First-principles data

formula	space group	case	experiment	functional	cell volume per atom [Å^3/atom]
VAsP	C2/m	-	-	SOGGA	14.4
BaTa2O6	P-31m	-0.8% biaxial strain in the (0001) plane	-	r²SCAN	15.6
Al3Cu2PdZr3	#189	-	-	HSE12s+SOC	17.0
BSi2As	#122	-	-	r²SCAN	16.2
CaO2	C2/c	+1% uniaxial strain along [010]	-	r²SCAN	12.4
MgP4	#14	-	volume 19.46 Å³/atom (diffraction)	r2SCANh	19.6
Ir2HfMg	#225	-	-	PET-OMAD-S (machine-learned potential)	15.8
CdNb2Cl6	#12	-	-	DFT-LDA	19.7
PtTa	#123	-	-	r2SCAN-L	16.4
Ca2TeF2	#139	-	-	PET-MAD-S 1.6 (machine-learned potential)	19.6
Nb2BSb	#194	-	-	DFT-LDA	15.8
InAl3P2As2	R3m	-	-	PBEsol+D3(BJ)	22.3
Zn2Sn2AsBiSb2	#5	-	-	HSE	30.7
Rh3Si	#140	-	-	PET-OMAD-S (machine-learned potential)	13.1
CaBi2SnO6	R3	-0.5% uniaxial strain along [11-20]	-	GGA-PBEsol	14.6
Al3CoTa2	#166	at p = 5 GPa	-	GGA-PBEsol	14.0